DFT results

Task: estimate the r2SCAN meta-GGA result for Li<sub>2</sub>MgCdSb<sub>2</sub> (space group P-4m2) (remark: doubtful).
Answer: conduction-band effective mass 0.19 m0

Task: estimate the HSE06 hybrid DFT result for Sr<sub>2</sub>N<sub>2</sub>H (space group C2/c) (remark: doubtful: the k-mesh, or the interpolation on it, may be too coarse).
Answer: density of electronic states g(E) within roughly 0.2 eV on either side of the Fermi level 0.176 states/eV per atom

Task: estimate the r2SCAN meta-GGA result for NbCo (space group P2/m) (remark: without LO-TO splitting).
Answer: ω<sub>max</sub>(Γ) 239 cm^-1

Q: What does HSE06+D3 give for N (space group C2221) (at 2 GPa)?
A: The theoretical minimum direct band gap is 9.391 eV.
Measurements on N2 (Pa-3) find an optical gap of 8.5 eV (film, 6 K, VUV absorption).

Q: What does PBEsol+D3(BJ) give for SrMgC<sub>2</sub>O<sub>6</sub> (space group R-3)?
A: The theoretical energy band gap is 5.0 eV.

Task: estimate the r2SCAN meta-GGA result for PdCuGa4 (space group P4/mmm).
Answer: average volume per atom 17 Å³ per atom

Q: What does AK13 give for CsBaIrH<sub>6</sub> (space group F-43m)?
A: The mean electronic dielectric constant ε<sub>∞</sub> is 2.949, the orientationally averaged refractive index in the long-wavelength limit is 1.717 and the birefringence (n<sub>e</sub> − n<sub>o</sub>) is 0.000.

Q: What does DFT (PBEsol) give for KAlSnO<sub>4</sub> (space group I-4)?
A: The theoretical energy band gap is 3.0 eV.

Task: estimate the DSH result for Ca3SeC3 (space group Cmmm) (+1.5% uniaxial strain along [010]).
Answer: theoretical energy band gap 1.5 eV

Task: estimate the SCAN+rVV10 result for RbAlSiO<sub>4</sub> (space group I-4).
Answer: average volume per atom 16 Å³ per atom

Q: What does Stillinger-Weber (force field) give for ordered ZnS<sub>0.5</sub>Se<sub>0.5</sub> (space group I-42d) (under biaxial strain of +1% in the (110) plane, other dimensions fixed) (remark: without LO-TO splitting)?
A: The ω<sub>max</sub>(Γ) is 435 cm^-1.

Q: What does DFT-LDA give for BiGaO<sub>3</sub> (space group Pmc2<sub>1</sub>)?
A: The hole effective mass (harmonic mean over directions) is 1.078 m0.

Task: estimate the MACE-MPA-0 (machine-learned potential) result for Na<sub>2</sub>LiPO<sub>4</sub> (space group I-42m) (remark: without LO-TO splitting).
Answer: ω<sub>max</sub>(Γ) 944 cm^-1

Q: What does r²SCAN+D3(BJ)-ATM give for 2Ha-TaSe<sub>2</sub> (applied [1-100]–[0001] shear of +3.38%)?
A: The density of electronic states g(E) within roughly 0.2 eV on either side of the Fermi level is 0.783 states/eV per atom, the strain energy E<sub>s</sub> is 0.624 meV/atom and the tangential stress is 0.249 GPa.

Q: What does PBEsol+D3(BJ) give for Cs<sub>2</sub>Sr<sub>2</sub>BiAs (space group P4mm)?
A: The conduction-band effective mass is 0.19 m0.

Q: What does DFT (PBEsol) give for Sc<sub>2</sub>RuPt (space group P4/mmm) (+2% biaxial strain parallel to (100))?
A: The average volume per atom is 17 Å³ per atom.